Volume, by material and method

C3H3F3NNaO3S (Pnma): calculated: r2SCAN+rVV10 11.94 Å³/atom | measured: 12.63 Å³/atom (173 K, diffraction)
BaAlF5 (P21/c): calculated: DFT-r2SCAN 13.54 Å³/atom | measured: 13.59 Å³/atom (diffraction)
C4H12N18O4Zn (P21/c): calculated: r2SCAN+rVV10 8.98 Å³/atom | measured: 9.57 Å³/atom (293 K, diffraction)
NaMg(SO4)F·2H2O (P21/m): calculated: DFT-r2SCAN 9.64 Å³/atom; DFT-HSE06 9.91 Å³/atom | measured: 9.78 Å³/atom (diffraction)
La2Ni5B4 (C2/m): calculated: DFT-PBE 12.84 Å³/atom; r2SCAN+rVV10 12.51 Å³/atom; DFT-r2SCAN 12.63 Å³/atom | measured: 13.41 Å³/atom (diffraction); 12.73 Å³/atom (diffraction)
CuSCN (Pbca): calculated: PBE0 16.97 Å³/atom; DFT-PBEsol 15.73 Å³/atom; DFT-HSE06 17.01 Å³/atom; DFT-r2SCAN 16.12 Å³/atom; DFT (LDA) 15.03 Å³/atom | measured: 16.53 Å³/atom (diffraction)
Co6C13O12S2 (Cc): calculated: r2SCAN+rVV10 15.08 Å³/atom | measured: 16.59 Å³/atom (diffraction)
C5H5NO3 (Pnma): calculated: r2SCAN+D3(BJ) 9.53 Å³/atom; SevenNet-0+D3(BJ) (machine-learned potential) 9.59 Å³/atom; rVV10 9.617 Å³/atom | measured: 10.29 Å³/atom (293 K, diffraction)
Ce5C2Br9 (Pnma): calculated: r2SCAN+U 29.25 Å³/atom | measured: 28.31 Å³/atom (293 K, diffraction)
(NH4)2Cd3(SO4)3(OH)2·2H2O (Cmc21): calculated: r2SCAN+rVV10 9.57 Å³/atom | measured: 9.87 Å³/atom (296 K, diffraction)
alpha-KMo2O2(PO4)(P2O7): calculated: r2SCAN+U 14.28 Å³/atom | measured: 14.18 Å³/atom (diffraction)
PuCo2 (Fd-3m): calculated: MACE-MPA-0 (machine-learned potential) 14.94 Å³/atom; PET-OMat-S (machine-learned potential) 13.6 Å³/atom | measured: 14.55 Å³/atom (diffraction)
C16H10HgN4S4 (C2): calculated: HSE06+D3 12.87 Å³/atom; r2SCAN+rVV10 12.13 Å³/atom; rVV10 12.27 Å³/atom; PET-OMAD-S+D3(BJ) (machine-learned potential) 11.55 Å³/atom; r2SCAN+D3(BJ) 12.28 Å³/atom | measured: 12.51 Å³/atom (105 K, diffraction)
C8H9NO6 (Pc): calculated: r2SCAN+rVV10 8.86 Å³/atom | measured: 10.14 Å³/atom (298 K, diffraction); 9.46 Å³/atom (298 K, diffraction)
KMn(CN)3 (P21/c): calculated: DFT-r2SCAN 15.66 Å³/atom | measured: 16.45 Å³/atom (293 K, diffraction)
SmN (Fm-3m): calculated: DFT-PBEsol 15.24 Å³/atom; r2SCAN+rVV10 16 Å³/atom; MACE-MPA-0 (machine-learned potential) 16.31 Å³/atom; DFT-PBE 16.28 Å³/atom; DFT-r2SCAN 16.22 Å³/atom | measured: 15.89 Å³/atom (diffraction)